According to r2SCAN meta-GGA, a neutral vacancy on the Ni sublattice (V_Ni) in TaNiGa in Pnma (Ni-rich regime) has a formation energy of 1.80 eV.

At the r2SCAN+rVV10 level, NaPb2BiSe4 in C2/m shows a formation energy of -0.76 eV per atom.

At the r2SCAN+rVV10 level, AlGeAsO6 in P312 shows a calculated band gap of 3.57 eV.

At the r2SCAN meta-GGA level, TiWN2 in P63/mmc shows a bulk modulus of 331 GPa.

At the HSE06 hybrid DFT level, AlCrV2O6 in R3 shows a formation energy of -2.75 eV per atom.

Experimentally, Li2ZnSnS4 (Pc) has a band gap of 2.87 eV (powder, diffuse reflectance). According to HSE06 hybrid DFT, wurtz-kesterite Li2ZnSnS4 has a calculated least direct gap of 3.37 eV and a calculated band gap with spin-orbit coupling of 3.35 eV.

At the r2SCAN meta-GGA level, the (10-10) facet of CaAl3 in P63/mmc shows a surface energy of 0.73 J/m².

According to r2SCAN meta-GGA, LiCeZn7Co15S32 in R3m has a formation energy of -0.71 eV per atom.